Rb$_{2}$MnBr$_{4}$ in I4/mmm, no. 139 by PBEsol+SOC (remark: not the ground state) → maximum spin magnetic moment on a single atom 4.395 μB, maximum absolute site-resolved orbital moment m$_{orb}$ 0.008 μB
gadolinium orthovanadate in I4$_{1}$/amd, no. 141 by PBEsol+U → maximum spin magnetic moment on a single atom 6.847 μB
SrMgCoGa2 in P4/mmm by HSE06 (remark: doubtful) → maximum spin magnetic moment on a single atom 1.215 μB
MgMnMo$_{2}$O$_{8}$ in P2, no. 3, superlattice, 1/1 stacking by SCAN → maximum spin magnetic moment on a single atom 4.352 μB
CrWMn$_{2}$O$_{8}$ in Amm2, no. 38, superlattice, 1/1 stacking by r2SCAN+rVV10 → maximum spin magnetic moment on a single atom 4.137 μB
Eu$_{2}$Li$_{2}$Te$_{2}$HF in P$\bar{4}$m2, no. 115, superlattice, 1/1 stacking by LDA (VWN) → maximum spin magnetic moment on a single atom 6.769 μB
BaSrEuBi2 in P2/m, 1 + 1 superlattice by HSE06 → maximum spin magnetic moment on a single atom 6.742 μB
Ni$_{6}$CuAu in P2/c, no. 13, superlattice, 2/2 stacking by LDA (remark: doubtful: differences from other cells or methods may come from unequal k-meshes, smearings or other settings) → maximum spin magnetic moment on a single atom 0.528 μB
chromium thiochloride, isolated sheet, bilayer, parallel stacking, Cl over Cl by r2SCAN+rVV10 → maximum spin magnetic moment on a single atom 2.919 μB, interlayer binding energy E$_{b}$ of the two sheets 0.238 J/m2
LaAmI6 in P-6, 1 + 1 superlattice by PBEsol+U → maximum spin magnetic moment on a single atom 6.232 μB
cesium manganese tribromide in P6$_{3}$/mmc, no. 194 by HSE06 (remark: not the ground state) → maximum spin magnetic moment on a single atom 4.657 μB; vs experiment: ordered moment 3.3 μB (for Mn, extrapolated to 0 K, by neutron scattering)
RbGdSeS in P2/m, no. 10 by PBEsol → maximum spin magnetic moment on a single atom 6.929 μB
Ti$_{4}$CrWAl$_{2}$Ga$_{2}$ in Pm, no. 6, superlattice, 4/4 stacking by PBEsol (remark: doubtful: differences from other cells or methods may come from unequal k-meshes, smearings or other settings) → maximum spin magnetic moment on a single atom 2.707 μB
MnSe in P63/mmc by HSEsol (remark: not the ground state) → maximum spin magnetic moment on a single atom 4.432 μB
Sr2FeCuO4 in Amm2, 1 + 1 superlattice by HISS → maximum spin magnetic moment on a single atom 3.486 μB
Mg2Cd2CoCu3 in P4/mmm, 2 + 2 superlattice by r2SCAN (remark: doubtful: differences from other cells or methods may come from unequal k-meshes, smearings or other settings) → maximum spin magnetic moment on a single atom 1.734 μB